{"formula": "(10-11)-oriented Y2TeO6 surface", "sg": "R-3", "case": "19.5 Å thin film", "xc": "HSE06@PBE", "calculated lowest direct band-gap energy E_dir [eV]": 4.791}
{"formula": "(110)-oriented tetragonal SiS2 surface", "sg": "I-42d", "case": "14.0 Å thin film", "xc": "HSE06@PBE", "calculated lowest direct band-gap energy E_dir [eV]": 3.634}
{"formula": "(110)-oriented AlSb surface", "case": "17.6 Å thin film", "xc": "RPBE", "calculated lowest direct band-gap energy E_dir [eV]": 1.379, "experiment": "AlSb (F-43m): smallest direct gap = 2.22 eV (single crystal, 300 K, p-type, electroreflectance)"}
{"formula": "rock-salt RbBr", "sg": "Fm-3m", "case": "(110) surface, 19.4 Å film", "xc": "PBE0@PBE", "calculated lowest direct band-gap energy E_dir [eV]": 5.711, "experiment": "bulk RbBr (NaCl structure, Fm-3m): band gap = 7.2 eV"}
{"formula": "(100)-oriented MgCd2Zn3O6 surface", "sg": "C2", "case": "5.1 Å thin film", "xc": "r²SCAN", "calculated lowest direct band-gap energy E_dir [eV]": 1.653}
{"formula": "Ga2AlP3", "sg": "P3m1", "case": "(11-20) surface, 7.7 Å film", "xc": "HSE06@PBE", "calculated lowest direct band-gap energy E_dir [eV]": 2.291}
{"formula": "2H-PbI2", "sg": "P-3m1", "case": "sheet, 3 layers", "xc": "rVV10", "calculated lowest direct band-gap energy E_dir [eV]": 2.163, "experiment": "bulk PbI2 (P-3m1): band gap = 2.4 eV (approximate)"}
{"formula": "PbSnO2", "sg": "P4/nmm", "case": "free-standing 2D crystal, 1 ML", "xc": "LDA", "calculated lowest direct band-gap energy E_dir [eV]": 2.698}
{"formula": "ZrRuN2", "sg": "R-3m", "xc": "HSE03", "calculated lowest direct band-gap energy E_dir [eV]": 1.652}
{"formula": "InGa2P3", "sg": "Cmc21", "case": "(110) surface, 3.9 Å film", "xc": "PBE", "calculated lowest direct band-gap energy E_dir [eV]": 2.314}
{"formula": "CdBiO2Cl", "sg": "P21/m", "case": "free-standing 2D crystal, 1 ML", "xc": "HSE06@PBE", "calculated lowest direct band-gap energy E_dir [eV]": 4.346}
{"formula": "rutile TiO2", "sg": "P42/mnm", "xc": "PBE", "calculated lowest direct band-gap energy E_dir [eV]": 1.883, "experiment": "smallest direct gap = 3.2 eV (rutile)"}
{"formula": "perovskite LaLuO3", "xc": "PBEsol", "calculated lowest direct band-gap energy E_dir [eV]": 4.161, "experiment": "optical gap = 5.6 eV (perovskite)"}
{"formula": "δ-GaSe", "sg": "P63mc", "case": "sheet, 1 layer", "xc": "PBE+D3(BJ)", "calculated lowest direct band-gap energy E_dir [eV]": 2.159, "experiment": "GaSe (P63mc): band gap = 3.5 eV (film, 1 layer, 77 K, scanning tunnelling spectroscopy)"}
{"formula": "ZrO2", "sg": "P42/nmc", "xc": "GLLB-SC", "calculated lowest direct band-gap energy E_dir [eV]": 7.323, "experiment": "ZrO2 (tetragonal, P42/nmc): smallest direct gap = 5.87 eV (film, nanostructure, 5 nm layers in Al2O3 nanolaminate, Al2O3 absorption subtracted, optical transmission and reflection)"}
{"formula": "Na2PbO2", "sg": "P212121", "xc": "r²SCAN", "calculated lowest direct band-gap energy E_dir [eV]": 2.741}